First-principles data

According to r2SCAN+SOC, W2V3 in Fmmm (cell parameters taken from Ta2V3) has a DOS near EF (about ±0.2 eV) of 1.074 states/eV per atom.

According to PET-OMat-S (machine-learned potential), VPd in P4/mmm has a lowest zone-centre optic mode frequency (negative when imaginary) of 155.1 cm^-1.

According to LAK, Ca2HfOS3 in Immm has a volume per atom of 21.2 Å3/atom.

At the TM level, wurtzite boron monophosphide ((10-10) biaxial strain, ε = +1%) shows a volume per atom of 11.7 Å3/atom. Measurements on unstrained BP (F-43m) find a volume of 11.77 Å³/atom (diffraction).

According to PET-OMat-S (machine-learned potential), WCu4 in R-3m has an elastic stiffness coefficient c11 of 216.7 GPa, an elastic stiffness coefficient c12 of 183.2 GPa, an elastic stiffness coefficient c13 of 99.63 GPa, an elastic stiffness coefficient c33 of 257.6 GPa and an elastic stiffness coefficient c44 of 56.92 GPa.

According to vdW-DF-cx, Ca2ZrSnN4 in P2/m has a G_VRH of 111.1 GPa, a VRH Young's modulus of 271.1 GPa, a Poisson's ratio νH in the Hill approximation of 0.220, an aggregate compressional wave velocity VP of 7.515 km s⁻¹ and a polycrystalline transverse sound velocity of 4.504 km s⁻¹.

At the hybrid DFT (HSE06) level, Ti3GaB in Cmcm shows a DOS near EF (about ±0.4 eV) of 0.486 states/eV per atom, a G_VRH of 98.28 GPa, a VRH Young's modulus of 238.8 GPa, a Γ-point frequency of the computational cell's topmost phonon branch of 641.4 cm^-1, a Poisson's ratio νH in the Hill approximation of 0.215 and an aggregate compressional wave velocity VP of 7.304 km s⁻¹.

According to PET-OMAD-S (machine-learned potential), Y2PdAg in P4/mmm has a lowest zone-centre optic mode frequency (negative when imaginary) of 87.42 cm^-1.

At the TASK level, CuZnScSe3 in Cm shows an electron effective mass m* of 1.12 mₑ.

At the HSE06+D3(BJ) level, tetradymite-type Hf2PTe2 (remark: without LO-TO splitting) shows a highest optical phonon frequency at Γ of 369 cm^-1.

According to DFT (PBEsol), Ac2Lu2Te5S in Cm ((010) biaxial strain, ε = -2.4%) (remark: without LO-TO splitting) has a highest optical phonon frequency at Γ of 215 cm^-1.

At the DFT (LDA) level, CsCuSe in Cmcm (-1.2% uniaxial strain along [100]) shows a computed direct gap Eg,dir of 1.665 eV.

At the DFT (LDA) level, MgZrFe4 in F-43m shows a volume per atom of 12.7 Å3/atom.

According to hybrid DFT (HSE06), MgZrN2 in R-3m has a computed bandgap of 2.08 eV.

According to r2SCAN+D3(BJ), CsK2P in Fm-3m has a formation energy per atom of -0.37 eV atom⁻¹.

At the DFT (r2SCAN) level, Ir2CuAl in Fm-3m shows a lattice constant a of 5.949 Å, a volumetric mass density of 14.98 g/cm3 and an average nearest-neighbor distance ⟨dNN⟩ of 2.576 Å.